With DFT (LDA), we obtain for GeBiGaTe4 in No. 160 (+2% (0001) biaxial strain) (remark: doubtful) an electronic DOS in a window of about ±0.2 eV centered on the Fermi energy of 0.261 states/eV per atom.
With revTPSS, we obtain for W2MoGe3Si3 in No. 107 (+2% (001) biaxial strain) (remark: doubtful: the average over energy may be far from the value at the Fermi level itself, and can even change the other way) an electronic DOS in a window of about ±0.2 eV centered on the Fermi energy of 0.133 states/eV per atom.
Calculations on PbBi in C2/m (-0.5% uniaxial strain along [100]) with DFT-PBE yield an electronic DOS in a window of about ±0.2 eV centered on the Fermi energy of 0.553 states/eV per atom, a strain energy Es of -0.026 meV per atom and a longitudinal stress in uniaxial tension (+) or compression (−) of -0.051 GPa.
Calculations on Ni3Sb in No. 166 with r2SCAN+rVV10 yield an electronic DOS in a window of about ±0.2 eV centered on the Fermi energy of 0.860 states/eV per atom, an avg. Fermi velocity vF of 2.785 10⁵ m/s, a spin polarization near EF of -49.27 % and a largest local magnetic moment (spin contribution) of 0.799 μB.
With DFT-PBEsol, we obtain for tantalum phosphide (TaP) in No. 194 (at 5 GPa) an electronic DOS in a window of about ±0.2 eV centered on the Fermi energy of 0.325 states/eV per atom and an avg. Fermi velocity vF of 3.914 10⁵ m/s.
Calculations on manganese aluminum boride MAB phase (uniaxially strained by -1.2% along [100]) with DFT-PBE yield an electronic DOS in a window of about ±0.2 eV centered on the Fermi energy of 0.500 states/eV per atom, a spin polarization near EF of 36.38 %, a largest local magnetic moment (spin contribution) of 0.442 μB, a strain energy Es of 1.468 meV per atom and a longitudinal stress in uniaxial tension (+) or compression (−) of -4.150 GPa. Experimentally, unstrained Mn2AlB2 (Cmmm) has an ordered moment of 0.71 μB (for Mn, 1.6 K, neutron powder diffraction).
With rev-vdW-DF2, we obtain for WVSe4 in P-6m2 (on the lattice of WMoSe4) an electronic DOS in a window of about ±0.2 eV centered on the Fermi energy of 0.268 states/eV per atom, a spin polarization near EF of -23.89 % and a largest local magnetic moment (spin contribution) of 0.848 μB.
Calculations on Bi2MnFeO6 in No. 146 (-3% (0001) biaxial strain) with DFT (LDA) yield an electronic DOS in a window of about ±0.2 eV centered on the Fermi energy of 0.343 states/eV per atom, a spin polarization near EF of -99.22 % and a largest local magnetic moment (spin contribution) of 3.451 μB.